compound; symmetry; system; theory; result; expt.
Ag2Cd2InGa; Pm, monoclinic; -; r²SCAN; density of electronic states g(E) within roughly 0.4 eV on either side of the Fermi level 0.298 states/eV per atom; -
Mn2CoRhZn4; P4/mmm, tetragonal; superlattice with a 1 + 1 repeat; MACE-MPA-0 (machine-learned potential); "Hill-averaged shear modulus GH 54.76 GPa; Young's modulus (Voigt–Reuss–Hill average) 145.2 GPa; C11 187.1 GPa; C12 132.5 GPa; C13 117.2 GPa; C33 154.2 GPa"; -
RhPb2; Cmce; -; PBEsol; V/N 22.6 Å^3/atom; RhPb2 (I4/mcm): volume = 21.64 Å³/atom (diffraction)
ZrTiGe4; F222, orthorhombic; superlattice with a 1 + 1 repeat; PBEsol+DMFT; "largest long-lived d-shell local moment in the paramagnetic state 0.107 Bohr magnetons; largest instantaneous d-shell magnetic moment 1.626 Bohr magnetons; quasiparticle mass renormalisation 1.070"; -